Computed values

## HfSi2O6 (space group C222, #21)
LDA results
D_calc: 3.662 g cm⁻³
mean NN distance: 1.648 angstrom
lattice parameter a: 5.154 angstrom
b: 9.771 angstrom
unit cell dimension c: 5.955 angstrom
Hf-site bond length averaged over the 4 nearest neighbours: 1.917 angstrom

## WS3 (tungsten trisulfide) (space group P-42_1m, #113)
LDA results
remark: doubtful: it includes the strain energy of another functional's geometry
E − E(P6/mmm): -3.21 meV/atom

## AlGaSb2 (space group P-4m2, #115)
PBEsol+D3 results
average volume per atom: 28.4 A^3/atom

## MgZn3O4 (space group I-42m), +0.75% biaxial strain in the (001) plane
PET-OMAD-S (machine-learned potential) results
E_strain: 0.436 meV/atom
mean in-plane stress (negative in compression): 0.767 GPa

## 2H-gallium phosphide, under biaxial strain of -1% in the (0001) plane
PBE results
lattice parameter a: 3.844 angstrom
unit cell dimension c: 6.421 angstrom
D_calc: 4.069 g cm⁻³
mean NN distance: 2.366 angstrom
shortest Ga–X distance (X in the first shell): 2.366 angstrom
maximum distance from Ga to its first-shell neighbors: 2.390 angstrom
measured: GaP (P63mc): a = 3.842, c = 6.335 Å (nanostructure, synchrotron X-ray diffraction); unstrained GaP (cubic -43m, F-43m): density 4130 kg/m³, or 4.13 g/cm³

## Hf3TiN4 (space group C2/m, #12), under biaxial strain of -1.5% in the (010) plane
PBE results
average volume per atom: 11.1 A^3/atom

## YNbO4 (yttrium niobate) (space group P2_1/c, #14)
PBEsol results
remark: doubtful
average electron effective mass: 0.66 mₑ

## Ba2YCu3O8 (space group P4/mmm, #123), under 8 GPa
PBEsol results
density of states N(E) averaged over approximately EF ± 0.4 eV: 0.470 states/eV per atom